ordered PbZr0.5Ti0.5O3 (Pmm2, orthorhombic), ε_biax = -1.5% in the (001) plane by DFT-PBEsol (remark: without LO-TO splitting) -> highest zone-center phonon frequency 734 cm⁻¹
Hg3BiI3 (Pm, monoclinic), ε_[010] = -1.5%, uniaxial by DFT (r2SCAN) -> lattice constant a 7.573 Å, lattice constant b 5.059 Å, lattice constant c 7.627 Å, density 6.942 g/cm³, mean distance to the nearest neighbour 2.855 Å, shortest distance from Hg to its first shell of neighbours 2.764 Å
C8H8N2Se2 (C2/c), at 3 GPa by HSE06+D3 (remark: doubtful) -> hole mass (harmonic mean over directions) 2.077 m_e
Hf3VCo4 (P4/mmm, tetragonal) by DFT (r2SCAN) -> density of states within about 0.2 eV of the Fermi level 0.415 states/eV per atom, spin polarisation near the Fermi level 66.62 %, largest spin moment on one atom 1.446 μB
C30H18 (C2/c, monoclinic) by r2SCAN+D3(BJ) -> volume 10 Å³ per atom [observed: volume 10.65 Å³/atom (296 K, diffraction)]
In4HgSe3 (P2/c, monoclinic) by PET-MAD-S 1.6 (machine-learned potential) -> formation energy -0.4 eV per atom
Rb2NaNiF6 (Fm-3m, cubic) by DFT (r2SCAN) -> net magnetic moment 0.1 μB per atom
Sc5PdGa4 (P4/mmm, tetragonal) by hybrid DFT (HSE06) -> formation energy -0.7 eV per atom
Hf2N2O (C2/m, monoclinic), ε_biax = -1% in the (001) plane by DFT-PBEsol -> volume 11 Å³ per atom
Li4Ga4Se7Te (P3m1) by DFT (LDA) -> density of states within about 0.4 eV of the Fermi level 0.362 states/eV per atom
Mg3RuAu2 (P4/mmm) by DFT (LDA) -> formation energy -0.4 eV per atom
TaGe2 (Pnma), +0.5% uniaxial strain along [100] by DFT (r2SCAN) -> longest distance from Ta to its first shell of neighbours 2.908 Å, mean transverse strain -0.139 %
TaNi2B4 (Immm, orthorhombic) by DFT (r2SCAN) -> formation energy -0.4 eV per atom
Rh4Ni (R-3m) by DFT-PBEsol -> formation energy 0.0 eV per atom
C26H16O2 (P21/c), +2% biaxial strain in the (010) plane by r2SCAN+D3(BJ) -> hole mass (harmonic mean over directions) 2.083 m_e
YV2Ru3 (P4/mmm, tetragonal), under 3 GPa pressure by r2SCAN-L (remark: doubtful: the average over energy may be far from the value at the Fermi level itself, and can even change the other way) -> density of states within about 0.2 eV of the Fermi level 0.854 states/eV per atom
Ag2FeCuP2O8 (P-4, tetragonal), ε_[001] = -1.5%, uniaxial by r2SCAN+rVV10 -> largest spin moment on one atom 3.618 μB
Ru3CoNiAl5 (P4mm, tetragonal), under 8 GPa pressure by hybrid DFT (HSE06) -> calculated band gap 0.0 eV
Hg3S2Se (P63mc, hexagonal), ε_biax = +2% in the (0001) plane by PET-OMat-S+D3(BJ) (machine-learned potential) -> volume 28 Å³ per atom
Sn2C13Si (P3m1, trigonal) by PET-OMat-S (machine-learned potential) -> elastic constant C44 30.86 GPa, Poisson's ratio (Hill average) 0.236
ordered CdSnS0.5Te1.5 (P4/mmm, tetragonal) by SCAN -> density of states within about 0.2 eV of the Fermi level 0.191 states/eV per atom
In5N3As2 (I4/mmm, tetragonal) by DFT-PBEsol -> volume 17 Å³ per atom
Ca3GeO5 (P-43m, cubic), ε_biax = -1.5% in the (001) plane by DFT (r2SCAN) -> mean electron effective mass 0.43 electron masses
KLiSeO4 (I-4m2, tetragonal) by DFT (r2SCAN) -> volume 23 Å³ per atom